HSE06+BSE run on Fr2AsOF5 (I4mm), -2.4% uniaxial strain parallel to [110] finished: binding energy of the lowest direct exciton = 2.570 eV, refractive index at 589 nm with excitons = 1.577
r2SCAN+D3(BJ) run on C26H10N4 (P-1), under 8 GPa finished: lattice constant a = 3.365 Å, lattice constant b = 8.660 Å, lattice constant c = 11.30 Å, density = 1.912 g/cm³, mean distance to the nearest neighbour = 1.185 Å, shortest distance from C to its first shell of neighbours = 1.075 Å
r2SCAN run on CoPd4In3 (P2/m) finished: net magnetic moment = 0.00 μB per atom
r2SCAN run on C40 CrSi2 (P6222), +0.5% uniaxial strain along [0001] finished: energy relative to the unstrained cell = 0.358 meV/atom, uniaxial stress, positive in tension = 1.996 GPa
TASK run on Pd2In3 (P-3m1) finished: density of states within about 0.2 eV of the Fermi level = 0.252 states/eV per atom
PBEsol run on LaCuNiGe2 (I-4m2) finished: density = 7.841 g/cm³, mean distance to the nearest neighbour = 2.563 Å, lattice constant a = 4.172 Å, lattice constant c = 9.889 Å, mean distance from the La site to its 16 nearest neighbours = 3.226 Å
PET-OMAD-S (machine-learned potential) run on Ba2Au2Zn (C2/m), -0.8% biaxial strain in the (001) plane finished: energy relative to the unstrained cell = 0.641 meV/atom, mean in-plane stress, positive in tension = -0.446 GPa
r2SCAN run on Lu2TaNbN4O2 (Pm) finished: formation energy = -2.11 eV per atom
r2SCAN+D3(BJ) run on PtNb2S6 (C2/m), +2.4% isotropic strain within the (001) plane finished: density of states within about 0.2 eV of the Fermi level = 0.127 states/eV per atom, energy relative to the unstrained cell = 7.820 meV/atom, mean in-plane stress, positive in tension = 2.729 GPa
PBEsol run on Ca2MnN3 (P-1) finished: largest spin moment on one atom = 0.645 μB
r2SCAN+SOC run on TaTi2Mo3 (I4/mmm) (remark: doubtful: it includes the strain energy of another functional's geometry) finished: formation energy = -0.07 eV per atom
PBEsol run on CoFe2Se4 (C2/m) finished: lattice constant a = 11.76 Å, lattice constant b = 3.467 Å, lattice constant c = 5.917 Å, density = 7.556 g/cm³, mean distance to the nearest neighbour = 2.345 Å, β of the conventional cell = 117.5 ° [experiment: b = 3.53 Å (X-ray diffraction, on the paper's own axes)]
B3PW91 run on C12H12N2O2 (P-1), under 3 GPa finished: theoretical band gap = 2.29 eV
PBEsol+DMFT run on Co2In3 (P-3m1) finished: largest lasting moment of a d shell in the paramagnet = 0.340 μB, largest instantaneous moment of a d shell = 1.408 μB, mass enhancement of the quasiparticles = 1.601
PBEsol run on La6SiPb2 (Amm2) finished: volume = 30.9 Å³ per atom
r2SCAN run on Mo3Co4Ni5 (P4/mmm), -2.25% uniaxial strain parallel to [110] finished: mean transverse strain = 0.717 %
PET-OMat-S (machine-learned potential) run on NbNi7 (P-6m2) (remark: without LO-TO splitting) finished: highest zone-center phonon frequency = 277 cm⁻¹
rVV10 run on BiAs7Se12 (Pm) finished: volume = 26.4 Å³ per atom
r2SCAN+D3(BJ) run on C22H12N2O2S (P-1), at 1 GPa (remark: without LO-TO splitting) finished: highest zone-center phonon frequency = 3272 cm⁻¹
PBEsol run on arsenopyrite-type FeAsSe finished: mean electron effective mass = 3.03 electron masses
r2SCAN run on Ni2SnSb (P-6m2), +0.75% biaxial strain in the (11-20) plane finished: density of states within about 0.2 eV of the Fermi level = 0.482 states/eV per atom, mean Fermi velocity = 6.682 10⁵ m/s, energy relative to the unstrained cell = 1.079 meV/atom, mean in-plane stress, positive in tension = 1.357 GPa
r2SCAN-L run on ZrW4Se10 (P-3m1), on the lattice of ZrTi4Se10 finished: theoretical band gap = 0.00 eV
r2SCAN run on ZnN (F-43m) finished: volume = 11.6 Å³ per atom
HSE06 run on Sr2RuFeO6 (C2/m), +1% strain along the [100] axis, no transverse cell relaxation finished: mean distance to the nearest neighbour = 2.073 Å, shortest distance from O to its first shell of neighbours = 1.940 Å, longest distance from O to its first shell of neighbours = 2.013 Å